First-principles data

PBEsol gives wurtzite CdS (P63mc) a calculated density of 4.832 g/cm³, a mean nearest-neighbour distance of 2.525 Å, a unit-cell parameter a of 4.130 Å, a unit-cell parameter c of 6.722 Å and an avg. NN distance at the S site (4 neighbors) of 2.526 Å. Experiment gives it a density of 4.82 g/cm³ (300 K) and a = 4.14, c = 6.71 Å (hexagonal).

PBEsol gives NiSrBaAsO6 (F-43m) (uniaxial strain ε = +1% along [001]) a calculated density of 6.494 g/cm³, a mean nearest-neighbour distance of 2.068 Å, a distance from nickel to the closest atom in its first coordination shell of 1.967 Å, a maximum first-shell bond length around nickel of 2.005 Å and an avg. transverse strain εT of -0.284 %.

PBEsol gives TaMg14Ca (P-6m2) a calculated density of 2.576 g/cm³, a mean nearest-neighbour distance of 3.056 Å, a unit-cell parameter a of 6.406 Å, a unit-cell parameter c of 10.18 Å and an avg. NN distance at the Ta site (12 neighbors) of 3.104 Å.

PBEsol predicts that FeB (Cmcm) has a calculated density of 7.061 g/cm³, a mean nearest-neighbour distance of 1.967 Å, a unit-cell parameter a of 2.861 Å, a lattice parameter b of 7.430 Å, a unit-cell parameter c of 2.950 Å and an avg. NN distance at the Fe site (7 neighbors) of 2.126 Å. Measurements on it find a = 2.951, b = 7.564, c = 2.953 Å (powder, X-ray diffraction, on the paper's own axes). Measurements on FeB (Pnma) find a density of 6.75 g/cm³.

PBE predicts that AlGaAg2S4 (Fmm2) has a calculated density of 4.168 g/cm³ and a mean nearest-neighbour distance of 2.367 Å.

PBE predicts that Nb2Na2O3Se3 (R3) has a calculated density of 4.611 g/cm³, a mean nearest-neighbour distance of 2.230 Å, a unit-cell parameter a of 6.185 Å, a unit-cell parameter c of 16.85 Å and a d_avg (Se site to first-shell neighbours) of 2.406 Å.

PBEsol predicts that SnHfSe4 (Cmmm) has a calculated density of 6.461 g/cm³, a mean nearest-neighbour distance of 2.635 Å, a unit-cell parameter a of 8.879 Å, a lattice parameter b of 9.051 Å, a unit-cell parameter c of 3.922 Å and an avg. NN distance at the Sn site (6 neighbors) of 2.693 Å.

PBE predicts that TiZrCo2O6 (R3) has a calculated density of 5.306 g/cm³, a mean nearest-neighbour distance of 1.985 Å, a unit-cell parameter a of 5.227 Å, a unit-cell parameter c of 14.01 Å and an avg. NN distance at the Co site (6 neighbors) of 2.124 Å.

PBEsol predicts that NiRuGe4 (R-3m) has a calculated density of 7.821 g/cm³, a mean nearest-neighbour distance of 2.467 Å, a unit-cell parameter a of 4.057 Å, a unit-cell parameter c of 20.12 Å and an avg. NN distance at the Ge site (10 neighbors) of 2.727 Å.

PBE predicts that In2BAlN4 (Cm) has a calculated density of 5.628 g/cm³, a mean nearest-neighbour distance of 1.815 Å, a unit-cell parameter a of 11.74 Å, a lattice parameter b of 3.257 Å, a unit-cell parameter c of 5.645 Å and an interaxial angle β in the conventional cell of 117.9 degrees.

PBEsol predicts that MoWN2 (P-6m2) (P-6m2 site ordering, fraction of unlike pairs = 6%) has a calculated density of 12.92 g/cm³, a mean nearest-neighbour distance of 2.160 Å, a unit-cell parameter a of 2.835 Å and a unit-cell parameter c of 22.74 Å.

PBEsol gives Pb2SSe (R-3m) a calculated density of 8.071 g/cm³, a mean nearest-neighbour distance of 2.982 Å, a unit-cell parameter a of 4.244 Å, a unit-cell parameter c of 20.79 Å and an avg. NN distance at the Pb site (6 neighbors) of 3.002 Å.

r2SCAN gives BiSbSe3 (R3m) a calculated density of 6.942 g/cm³, a mean nearest-neighbour distance of 2.837 Å, a unit-cell parameter a of 4.094 Å, a unit-cell parameter c of 28.06 Å and an avg. NN distance at the Se site (6 neighbors) of 2.982 Å.

PBEsol gives ZnHgCdS3 (P3m1) a calculated density of 5.699 g/cm³, a mean nearest-neighbour distance of 2.424 Å, a unit-cell parameter a of 4.006 Å, a unit-cell parameter c of 9.947 Å and an avg. NN distance at the S site (4 neighbors) of 2.468 Å.

PBEsol gives Al16Co7Zr6 (Fm-3m) (uniaxial strain ε = -0.5% along [001]) a calculated density of 5.429 g/cm³, a mean nearest-neighbour distance of 2.513 Å, a distance from zirconium to the closest atom in its first coordination shell of 2.807 Å, a maximum first-shell bond length around zirconium of 3.343 Å and an avg. transverse strain εT of 0.309 %.

rev-vdW-DF2 predicts that Ge4Se3S (Cmc21) has a calculated density of 5.076 g/cm³, a mean nearest-neighbour distance of 2.525 Å, a unit-cell parameter a of 7.673 Å, a lattice parameter b of 8.775 Å and a unit-cell parameter c of 10.87 Å.

PBE gives PbFCl-type BaFI a calculated density of 5.202 g/cm³, a mean nearest-neighbour distance of 3.009 Å, a unit-cell parameter a of 4.643 Å, a unit-cell parameter c of 8.386 Å and an avg. NN distance at the I site (9 neighbors) of 3.708 Å. When BaFI (P4/nmm) is measured, a = 4.66 Å (PbFCl type). When BaFI (P4/nmm) is measured, the density is 5.45 g/cm³ (Eu-doped).

r2SCAN gives RuZrPb2O6 (Fm-3m) a calculated density of 8.796 g/cm³, a mean nearest-neighbour distance of 2.160 Å, a unit-cell parameter a of 8.096 Å and an avg. NN distance at the Ru site (6 neighbors) of 1.972 Å.

PBEsol predicts that Cr3Te2Se (P-6m2) has a calculated density of 6.492 g/cm³, a mean nearest-neighbour distance of 2.724 Å, a unit-cell parameter a of 3.805 Å, a unit-cell parameter c of 9.999 Å and a d_avg (Cr site to first-shell neighbours) of 2.760 Å.

PBEsol predicts that SnHfSr2O6 (Fm-3m) has a calculated density of 6.942 g/cm³, a mean nearest-neighbour distance of 2.207 Å, a unit-cell parameter a of 8.163 Å and an avg. NN distance at the Hf site (6 neighbors) of 2.044 Å.

PBEsol predicts that HgMnRbCsF6 (P4_2/mmc) (remark: doubtful) has a calculated density of 5.719 g/cm³, a mean nearest-neighbour distance of 2.273 Å, a unit-cell parameter a of 6.244 Å and a unit-cell parameter c of 8.757 Å.

r2SCAN gives SrO2 (Cmmm) (at p = 4 GPa) a calculated density of 4.793 g/cm³, a mean nearest-neighbour distance of 1.864 Å and a shortest Sr nearest-neighbor distance of 2.548 Å. As measured, SrO2 (I4/mmm) at ambient pressure has a density of 4.78 g/cm³.

r2SCAN gives SrI2 (Fm-3m) (biaxial ε∥ = +3%, (001) plane) a calculated density of 4.146 g/cm³, a mean nearest-neighbour distance of 3.542 Å, a distance from iodine to the closest atom in its first coordination shell of 3.542 Å, a maximum first-shell bond length around iodine of 3.542 Å and a strain component in the direction normal to (001) of -0.928 %. Experimentally, unstrained SrI2 (Pbca) has a density of 4.55 g/cm³.

PBEsol predicts that Ge3As4 (P31c) has a calculated density of 5.055 g/cm³, a mean nearest-neighbour distance of 2.468 Å, a unit-cell parameter a of 10.32 Å, a unit-cell parameter c of 7.380 Å and a d_avg (As site to first-shell neighbours) of 2.571 Å.